Calculated properties

Formula	Space group	Case	Theory	Remark	Result	lab value
K2S	Fm-3m	(111) surface, 8.6 Å film	r2SCAN meta-GGA	-	IP 3.33 eV	-
RhBi	-	(10-10) film, about 7 Å thick, with Zn for the outermost Bi	RPBE	doubtful	density of states within about 0.2 eV of the Fermi energy 0.483 states/eV per atom	-
ordered Al0.25In0.5Ga0.25Te0.25Se0.75	Cm, #8	-	HSEsol	-	calculated VBM–CBM gap 1.28 eV	-
alpha-MoO3	Pnma	sheet, 1 layer	rev-vdW-DF2	-	IP 8.68 eV	MoO3 (Pnma): ionisation energy 9.5 eV
ZnSnAsSb	R3m	(11-20) surface, 4.3 Å film	DFT (PBEsol)	-	average nearest-neighbor distance ⟨dNN⟩ 2.517 Å; film thickness measured between the outermost atomic centers 2.694 Å; minimum nearest-neighbour distance 2.402 Å	-
In2GaN3	P3m1, #156	neutral missing N atom (site 1 of 6), 36-atom cell	DFT-LDA	-	calculated maximum bandgap in the neighbourhood of the Fermi energy 0.616 eV; calculated energy gap between occupied and unoccupied states 0.000 eV	-
LaY4N5	R-3m	Se substituting for N (site 2 of 3), 1 in 15	MACE-MPA-0 (machine-learned potential)	-	substitution energy 0.61 eV	-
zirconium carbosulfide MAX phase	-	B dopant on a C site, 1 in 8	DFT (PBE)	-	substitution energy 0.57 eV	-
gamma-titanium aluminide	-	Zr dopant on a Ti site, 25% Zr	DFT (PBEsol)	-	density of states within about 0.4 eV of the Fermi energy 0.850 states/eV per atom	-
InGa4AlP6	R3	Pb substituting for Ga (site 1 of 2), 1 in 8	PBE0	doubtful	calculated maximum bandgap in the neighbourhood of the Fermi energy 0.818 eV; net spin magnetization integrated over the cell 1 μB	-
ordered Si0.5Ge0.5C	P31m, #157	-	revPBE	-	calculated VBM–CBM gap 0.80 eV	-
NbSiC2	R3m, #160	Al dopant on a Si site, 25% Al	r2SCAN meta-GGA	-	density of states within about 0.4 eV of the Fermi energy 0.342 states/eV per atom	-
Mg2CdZn3S3Se3	P31m, #157	-	DFT (PBE)	-	formation enthalpy -0.88 eV/atom	-
Hf5Al2C3	R-3m, #166	-	revPBE	doubtful: it includes the strain energy of another functional's geometry	formation enthalpy -0.79 eV/atom	-
Hf2CN	Pmmn, #59	-	DFT-LDA	-	density of states within about 0.2 eV of the Fermi energy 0.188 states/eV per atom	-
monoclinic lithium zirconate	-	(010) face, 9.1 Å film	HSE06@PBE	-	calculated VBM–CBM gap 4.94 eV	bulk Li2ZrO3 (C2/c): smallest direct gap 5.5 eV (powder, UV-vis diffuse reflectance)
Fe9Co7	Pm-3m, #221	-	r2SCAN meta-GGA	-	density of states within about 0.4 eV of the Fermi energy 0.298 states/eV per atom; degree of spin polarisation around EF -12.23 %; largest single-site spin moment (m_max) 3.028 μB	-
aluminum arsenide (AlAs)	-	(110) face, 10.1 Å film	HSE06@PBE	-	IP 5.73 eV	AlAs (F-43m): ionisation energy 6 eV
CoPt	-	(11-20) film, about 8 Å thick ({110} on the underlying cubic axes)	DFT (PBEsol)	-	density of states within about 0.2 eV of the Fermi energy 1.298 states/eV per atom; degree of spin polarisation around EF -75.19 %; largest single-site spin moment (m_max) 2.038 μB	-
YCN	C2/m, #12	(010) face, 5.6 Å film	DFT (PBEsol)	-	IP 2.40 eV	-
InAlO3	R3c, #161	(11-20) face, 7.8 Å film	DFT (PBE)	-	average nearest-neighbor distance ⟨dNN⟩ 1.914 Å; film thickness measured between the outermost atomic centers 7.105 Å; minimum nearest-neighbour distance 1.811 Å	-
HfNbC2	P-6m2, #187	(11-20) face, 4.8 Å film	DFT (PBE)	-	calculated VBM–CBM gap 0.00 eV	-
Ca2Au2Pb	P4/mbm	-	DFT (PBEsol)	-	unit cell dimension a 7.942 Å; c-axis length 3.844 Å	a = 8.038, c = 3.825 Å (293 K, diffraction)
Cd2ZnS2Se	P3m1	(11-20) surface, 8.3 Å film	PBE0@PBE	-	calculated Eg (direct) 3.248 eV	-
ordered AlP0.25As0.75	R3m, #160	Se dopant on a P site, 1 in 4	WC	doubtful	net spin magnetization integrated over the cell 0.256 μB; largest single-site spin moment (m_max) 0.008 μB	-
W2Mo5	C2/m, #12	-	DFT (PBE)	-	unit cell dimension a 9.477 Å; b-axis lattice constant 4.485 Å; c-axis length 5.261 Å	-
indium bismuthide (InBi)	P4/nmm, #129	Ge dopant on an In site, 12.5% Ge	DFT-LDA	-	density of states within about 0.4 eV of the Fermi energy 0.353 states/eV per atom	-
monoclinic GaAlO3	-	(100) face, 11.9 Å film	HSE06@PBE	-	calculated Eg (direct) 4.861 eV	GaAlO3 (alloy, R-3c): band gap 6.45 eV (film, XPS energy-loss onset)
YPbPSe	P4/mmm	-	WC	-	density of states within about 0.2 eV of the Fermi energy 0.044 states/eV per atom	-
NaCl-type yttrium phosphide	-	La dopant on an Y site, 1 in 16	r2SCAN meta-GGA	doubtful: the k-mesh, or the interpolation on it, may be too coarse	density of states within about 0.4 eV of the Fermi energy 0.073 states/eV per atom	-
ordered TiPtGe0.5Si0.5	P-4m2, #115	Ta dopant on a Ti site (site 1 of 2), under -0.75% of biaxial strain in the (001) plane, 25% Ta	DFT (PBEsol)	doubtful	net spin magnetization integrated over the cell 0.253 μB; largest single-site spin moment (m_max) 0.072 μB	-
MnSnO3	R3c	-	rigid-ion Morse (force field)	not the ground state	elastic stiffness constant C44 99.31 GPa; VRH Poisson's ratio 0.270; aggregate compressional wave velocity VP 6.784 km/s; transverse elastic wave velocity in the polycrystal 3.807 km/s; Debye temperature ΘD from the average sound velocity 553.9 K	-